With DFT-r2SCAN, we obtain for In2GeTe3 [Imm2] a formation energy of -0.3 eV atom⁻¹.

In experiments on WP (Pnma), the superconducting temperature is 0.84 K (by electrical resistivity, on a single crystal). With anisotropic Eliashberg theory in r²SCAN, we obtain for MnP-type tungsten phosphide [#62] a Tc within anisotropic Migdal-Eliashberg theory at the r2SCAN level of 1.3 K.

Calculations on YAgMgTe3 [R3m] (temperature: 300) with DFT-r2SCAN yield a lattice thermal conductivity along the most conductive direction at 300 K (BTE, r2SCAN) of 1.51 W/(m·K), a directionally averaged lattice thermal conductivity κ$_{l}$ at 300 K for a monoisotopic composition (Peierls–Boltzmann equation, r2SCAN) of 1.34 W/(m·K), a fractional four-phonon contribution to the inverse lifetime of heat-carrying phonons at 300 K from Boltzmann transport theory at the r2SCAN level of 28.6 %, a thermal-conductivity-weighted median phonon mean free path at 300 K from r2SCAN BTE calculations of 47.1 nm, a r2SCAN-BTE κ$_{l}$ ∥ a at 300 K of 1.51 W/(m·K) and a lattice thermal conductivity along the b axis at 300 K (BTE, r2SCAN) of 1.51 W/(m·K).

With Boltzmann equation in r²SCAN, we obtain for tetragonal P$_{2}$Si$_{7}$Zn [#115] (temperature: 300, grain: 20) an orientation-averaged phonon thermal conductivity at 300 K from r²SCAN Boltzmann transport calculations of 35.32 W/(m·K), an average phonon linewidth-to-frequency ratio at 300 K from the Boltzmann transport equation with r2SCAN of 0.46 % and a r²SCAN κ$_{l}$,avg at T = 300 K and grain size d = 20 nm of 7.57 W/(m·K).

Calculations on triclinic Ca$_{2}$O$_{14}$V$_{5}$ [#1] with r²SCAN+U (remark: the magnetic order is undecided) yield a magnetic moment per atom of 0.0 μB per atom.

Calculations on the (013) surface of orthorhombic Cu$_{2}$GdMnNi$_{2}$ [#44] with DFT-r2SCAN yield an E$_{surf}$ of 1.6 J m-2.

With r²SCAN+rVV10, we obtain for tetragonal AsNbO$_{10}$WZr [#77] a mass density of 5.40 g/cm³, a ΔE vs. competing phases of 94 meV/atom and a cohesive energy (E$_{coh}$) of 6.23 eV atom⁻¹.

With r²SCAN+rVV10, we obtain for hexagonal DySe$_{6}$Ta$_{3}$ [#182] a mass density of 8.78 g/cm³ and a ΔE vs. competing phases of -30 meV/atom.

In the lab, BeO (P63mc) shows a thermal conductivity of 272 W/(m K) (ceramic, 300 K, 2% porosity). In the lab, BeO (bromellite, P63mc) shows a thermal conductivity of 370 W/(m K) (in the basal plane). Calculations on BeO [P42/mnm] with DFT-r2SCAN yield a r2SCAN-BTE κ$_{l}$ ∥ a at 300 K of 159.73 W/(m·K), a lattice thermal conductivity along the b axis at 300 K (BTE, r2SCAN) of 159.73 W/(m·K), a κ$_{L}$ along c at 300 K (r2SCAN-BTE) of 299.85 W/(m·K), a thermal-conductivity-weighted median phonon mean free path at 300 K from r2SCAN BTE calculations of 106.7 nm, a directionally averaged lattice thermal conductivity κ$_{l}$ at 300 K for a monoisotopic composition (Peierls–Boltzmann equation, r2SCAN) of 208.12 W/(m·K) and a fractional four-phonon contribution to the inverse lifetime of heat-carrying phonons at 300 K from Boltzmann transport theory at the r2SCAN level of 4.2 %.

With r²SCAN's bands fitted to HSE06's (with spin-orbit coupling), we obtain for trigonal BiGeTe$_{3}$ [#162] (temperature: 900, bands: hse06, carriers: holes, doping: 19) a band-gap energy of the bands employed, from HSE06 with spin-orbit coupling (SOC) of 0.07 eV.

With vdW-DF3-opt2, we obtain for monoclinic yttrium monocarbide [#12] an atomic volume of 18 Å³/atom.

Measurements on BN (cubic (zincblende), F-43m) find a density of 3.5 g/cm³ (X-ray lattice constant). Measurements on BN (phase not stated) find a cohesive energy of 308.48 kcal/mol (single crystal, atomization enthalpy at 298.15 K). With DFT-r2SCAN, we obtain for tetragonal boron nitride [#131] a mass density of 1.72 g/cm³, a cohesive energy (E$_{coh}$) of 5.42 eV atom⁻¹ and a total DOS at the Fermi energy of 0.173 per eV per atom.